First-principles data

Crystal	Space group	System	Method	Result	observed
AgGa₂PtTi₂	P-6m2, No. 187	-	SevenNet-l3i5 (machine-learned potential)	heat of formation -0.54 eV per atom	-
ordered TiTa₀.₅Nb₁.₅	P3m1, No. 156	-	r2SCAN+D3(BJ)+SOC	D(E) averaged from about 0.2 eV below to about 0.2 eV above EF 1.309 states/eV per atom	-
CaAgSeCl	R-3m	+3% biaxial strain in the (0001) plane, other dimensions held	revPBE0	computed Eg 3.33 eV	-
rhombohedral boron nitride	-	uniaxially strained by -3% along [11-20]	HSE	computed minimum direct band gap 6.166 eV	BN (hexagonal (layered), P63/mmc): smallest direct gap 6.42 eV (film, 300 K, photocurrent excitation spectroscopy)